Q: What does HSE give for Sr3Bi2Se6 (R-3m)?
A: The calculated least direct gap is 1.39 eV and the calculated band gap with spin-orbit coupling is 0.79 eV.

Task: estimate the HSE result for Na3GdI3Br3 (Cm).
Answer: calculated least direct gap 4.33 eV

Task: estimate the HSE result for CaAg2S2 (P-3m1).
Answer: calculated least direct gap 1.86 eV

Task: estimate the HSE result for TeOF2 (P2_1).
Answer: calculated least direct gap 5.69 eV

Task: estimate the HSE result for MgHfBr6 (R-3).
Answer: calculated least direct gap 4.10 eV

Q: What does HSE give for CCPSe (CuCrP2Se6) (P2_1/c)?
A: The calculated least direct gap is 1.96 eV.

Q: What does r2SCANh give for rhombohedral bismuth(III) telluride?
A: The calculated least direct gap is 1.27 eV, the density is 7.33 g/cm³ and the energy above competing phases is -62 meV/atom.
Experiment gives it a smallest direct gap of 0.18 eV and a density of 7.73 g/cm³ (tetradymite).

Q: What does HSE give for orthorhombic chromium orthovanadate?
A: The calculated least direct gap is 4.13 eV, the density is 4.01 g/cm³ and the energy above competing phases is 12 meV/atom.

Q: What does HSE give for Zn3Al2Se6 (R3)?
A: The calculated least direct gap is 2.92 eV and the calculated band gap with spin-orbit coupling is 2.83 eV.

Q: What does HSE give for CuAu-ordered GaAlAs2 (P-4m2)?
A: The calculated least direct gap is 1.97 eV and the calculated band gap with spin-orbit coupling is 1.76 eV.

Q: What does HSE give for indium(II) telluride (InTe) (P6_3/mmc)?
A: The calculated least direct gap is 1.08 eV.
In the lab, InTe (P63/mmc) shows a band gap of 1.8 eV (film, 2 layers, scanning tunnelling spectroscopy).

Task: estimate the HSE result for Pb3O5 (Cmce).
Answer: calculated least direct gap 1.93 eV

Q: What does HSE give for KAgP2O6 (P21/c)?
A: The calculated least direct gap is 4.84 eV, the calculated band gap with spin-orbit coupling is 4.79 eV, the density is 3.29 g/cm³ and the energy above competing phases is -8 meV/atom.

Q: What does HSE give for MgAs2O6 (P-31m)?
A: The calculated least direct gap is 5.61 eV, the density is 5.02 g/cm³ and the energy above competing phases is -38 meV/atom.

Task: estimate the HSE result for Hf3GeO8 (I-42m).
Answer: calculated least direct gap 6.57 eV and calculated band gap with spin-orbit coupling 6.37 eV

Q: What does HSE give for Ba5Si8O21 (C2/c)?
A: The calculated least direct gap is 6.30 eV and the calculated band gap with spin-orbit coupling is 6.30 eV.